Simulation summary

Hf2ZrPt3Ni3Zn3 in Imm2 by DFT (LDA) => density of states within about 0.4 eV of the Fermi level 0.620 states/eV per atom
CsIrSe2 in P-3m1, in the CsIrS2 lattice by r2SCAN+D3(BJ)-ATM (remark: without LO-TO splitting) => top optical phonon 246 cm⁻¹
MgYCu4 in F-43m by DFT-r2SCAN => volume 15.3 Å³ per atom
RhSn2 in I4/mcm, (110) plane strained biaxially by +3% by DFT-r2SCAN => density of states within about 0.2 eV of the Fermi level 0.406 states/eV per atom, energy relative to the unstrained cell 20.53 meV/atom, mean in-plane stress, positive in tension 5.327 GPa
Sr4SSe3 in Pmmm by r2SCAN+D3(BJ) => lowest optical phonon at the zone centre (negative if imaginary) 72.08 cm⁻¹, mean electronic relative permittivity 4.621, long-wavelength refractive index (mean over directions) 2.150
VW in Pm-3m by optB88-vdW => volume 14.7 Å³ per atom
CuHg2AlTeS3 in P1 by DFT-PBEsol (remark: doubtful: the gap is so narrow that the bands may be inverted) => mean electron mass 0.07 electron masses
TaNb2 in Cmcm by BLYP => density of states within about 0.2 eV of the Fermi level 1.630 states/eV per atom
Mg3Nb2O8 in C2/m, under uniaxial strain of -4.5% in the [001] direction by DFT-r2SCAN (remark: without LO-TO splitting) => top optical phonon 859 cm⁻¹
CdSiN2 in I-42d, at 8 GPa by DFT-r2SCAN => lattice constant a 4.764 Å, lattice constant c 8.017 Å, density 6.152 g/cm³, mean distance to the nearest neighbour 1.860 Å, shortest distance from N to its first shell of neighbours 1.728 Å, longest distance from N to its first shell of neighbours 1.728 Å
coesite (SiO2) in C2/c, -0.5% biaxial strain in the (010) plane by DFT-PBEsol => lowest optical phonon at the zone centre (negative if imaginary) 78.06 cm⁻¹, mean electronic relative permittivity 2.688, long-wavelength refractive index (mean over directions) 1.639 [experimental value: unstrained SiO2 (amorphous): electronic permittivity 2.098 (extrapolated from visible refractive index, refractive index dispersion); unstrained SiO2 (coesite, C2/c): refractive index 1.6 (at 589 nm)]
Cs4Cu3Ag in Pmm2, +2% biaxial strain in the (001) plane by vdW-DF-cx (remark: doubtful) => energy relative to the unstrained cell 1.912 meV/atom
wurtzite-derived ZnSiN2, (001) plane strained biaxially by -1% by DFT-PBEsol => static permittivity 9.5
SnS2 in R-3m by r2SCAN+rVV10 (remark: doubtful: it includes the strain energy of another functional's geometry) => energy relative to the octahedral (1T) structure 0.18 meV/atom
CdSnSiO5 in C2/c, -2.4% uniaxial strain along [001] by DFT-PBEsol (remark: without LO-TO splitting) => top optical phonon 931 cm⁻¹
Cs2Pd3Se4 in Fmmm by AM05 => volume 30.0 Å³ per atom
RbCaH2F in P4/mmm, under uniaxial strain of -0.8% in the [100] direction by DSH => theoretical smallest direct gap 6.149 eV
CsK2ScP2O8 in P-3m1 by DFT-r2SCAN => volume 14.8 Å³ per atom [experimental value: volume 14.72 Å³/atom (293 K, diffraction)]
CsKAg2O4 in C2, (001) plane strained biaxially by -3% by DFT-HSE06 => theoretical smallest direct gap 3.069 eV
MoAu4 in R-3m by DFT-r2SCAN => density 17.20 g/cm³, mean distance to the nearest neighbour 2.847 Å, lattice constant a 2.865 Å, lattice constant c 36.01 Å, mean distance from the Au site to its 12 nearest neighbours 2.901 Å
LaAg2Al2 in I4/mmm, +2% uniaxial strain along [110] by DFT-r2SCAN => lowest optical phonon at the zone centre (negative if imaginary) 54.57 cm⁻¹
HfPt5Al4 in P4/mmm by DFT-HSE06 => energy of formation -1.12 eV per atom
Mg2Cd4ZnTe7 in R3m by PET-MAD-S 1.6+D3(BJ) (machine-learned potential) => energy of formation -0.69 eV per atom
Zn4S3Te in R3m by PET-OMAD-S (machine-learned potential) => energy of formation -0.67 eV per atom
Cs2BaZn2Se4 in C2/m by AM05 => mean electron mass 0.24 electron masses
ScNbO4 in Pnc2 by DFT-HSE06 => energy of formation -3.22 eV per atom
MnFe7 in Fm-3m by MACE-MPA-0 (machine-learned potential) (remark: without LO-TO splitting) => top optical phonon 158 cm⁻¹
wurtzite CdTe in P63mc, +1% uniaxial strain along [0001] by sX-LDA (remark: without LO-TO splitting) => top optical phonon 146 cm⁻¹ [experimental value: unstrained CdTe (F-43m): highest zone-centre phonon 141 cm⁻¹ (Raman scattering)]
CsScHgBr6 in P312, at 1 GPa by DFT-r2SCAN => lowest optical phonon at the zone centre (negative if imaginary) 14.55 cm⁻¹, mean electronic relative permittivity 3.412, long-wavelength refractive index (mean over directions) 1.847, birefringence (extraordinary less ordinary index) -0.198
Ti8NbVCo2 in I4/mmm by DFT-HSE06 => density of states within about 0.4 eV of the Fermi level 1.098 states/eV per atom
WNi4 in I4/m, +2% uniaxial strain along [100] by DFT-HSE06 => volume 11.4 Å³ per atom [experimental value: unstrained WNi4 (I4/m): volume 11.67 Å³/atom (diffraction)]
Sc2AlN3 in Immm by PET-OMAD-S (machine-learned potential) => volume 10.3 Å³ per atom